formula	symmetry	system	method	remark	result	observed
CoPt3Ni2	C2/m, #12	+1.5% equibiaxial strain in (001), other strain components zero	DFT-PBEsol	-	computed electronic band gap 0.00 eV	-
ordered K0.5Li0.5Ta0.5Nb0.5O3	R3, #146	-	DFT-PBEsol	-	effective mass of electrons 1.17 mₑ	-
cubic perovskite barium bismuthate	-	-	revTPSS	-	V/N 16.9 Å^3/atom	BaBiO3 (C2/m): volume = 16.35 Å³/atom (diffraction)
ordered Mg0.5Zn0.5O	P4/mmm, #123	+3% (001) biaxial strain	rigid-ion Morse (force field)	-	E_strained − E_unstrained 15.13 meV per atom; direction-averaged in-plane stress σip (positive for tension) 8.006 GPa	-
Y2ScBN4	Cm, #8	-	DFT-PBE	-	mean Sc-site bond distance (CN = 4) 2.134 Å	-
HfTiN2	P4/mmm	-	DFT-PBE	-	V/N 10.7 Å^3/atom	-
Ni2GeSi	Pmn21	-	SevenNet-0 (machine-learned potential)	without LO-TO splitting	ω_max(Γ) 340 cm^-1	-
SnPbSSe	Pm	-	GW (G₀W₀@PBEsol)	-	computed Eg (direct) 1.017 eV	-
FeIrNi2	P-3m1, #164	lattice fixed to that of FeCoNi2	DFT-PBE	-	mean distance to the closest neighbouring atom 2.452 Å; mean Ir-site bond distance (CN = 12) 2.536 Å	-
niobium pentoxide	Pbam, #55	-	DFT-HSE06	-	computed Eg (direct) 4.036 eV	Nb2O5 (orthorhombic, Pbam): band gap = 3.5 eV
CdZn2O3	C2, #5	-	DFT-PBE	-	computed electronic band gap 0.31 eV	-
HgCd2S3	P63mc, #186	-	DFT-PBE	-	enthalpy of formation -0.46 eV atom⁻¹	-
YLuSi2O7	C2, #5	ε_[001] = +2%, uniaxial	MACE-MPA-0+D3(BJ) (machine-learned potential)	-	V/N 12.9 Å^3/atom	-
Sc2YBAs4	Pmmm, #47	under 5 GPa	DFT-r2SCAN	-	V/N 19.0 Å^3/atom	-
Cu3Au-type HfRh3	-	-	DFT-PBE	-	C44 148.0 GPa; polycrystalline Poisson's ratio ν (Hill average) 0.276; longitudinal sound speed in the polycrystalline material 5.325 km s⁻¹; transverse sound velocity vt of the polycrystalline aggregate 2.963 km s⁻¹; Debye temperature from elastic constants 394.5 K	Debye temperature = 400 K (Cu3Au type, calorimetric, annealed 3 h at 1700 °C, low-temperature specific heat)
NaIn3	Pm-3m	-	LDA (VWN)	doubtful	near-Fermi-level density of states (DOS, window half-width ≈ 0.2 eV) 0.498 states/eV per atom; Fermi-surface average of vF 10.14 10⁵ m/s	-